First-principles data

SevenNet-l3i5 (machine-learned potential) gives chalcopyrite ZnGeAs2 a volume of 23.6 Å³/atom. When it is measured, the volume is 22.40 Å³/atom (diffraction).
GGA-PBE gives Ta2CN in P-6m2 (4 + 4 superlattice) a volume of 11.3 Å³/atom.
GGA-PBEsol predicts that MoNbSe2S2 in P-6m2 (4 + 4 superlattice) has a density of states within about 0.4 eV of the Fermi level of 0.394 states/eV per atom.
LAK gives Nb6InMg in P-4m2 (2 + 2 superlattice) (remark: doubtful: the average over energy may be far from the value at the Fermi level itself, and can even change the other way) a density of states within about 0.4 eV of the Fermi level of 1.156 states/eV per atom.
GGA-PBE predicts that W6MoTa in R-3m (2 + 2 superlattice) has a density of states within about 0.4 eV of the Fermi level of 0.440 states/eV per atom.
LDA predicts that a 2D sheet of Ta2SiS2 (two layers, parallel, S over S) has a work function of 5.36 eV.
PET-OMAD-S (machine-learned potential) predicts that ordered Mg0.25Cd0.25Zn0.5Te in P3m1 (2 + 2 superlattice) has a volume of 30.8 Å³/atom.
HSE06@PBE predicts that a 2D sheet of InS (two layers, parallel, S over S) has a computed band gap of 2.30 eV.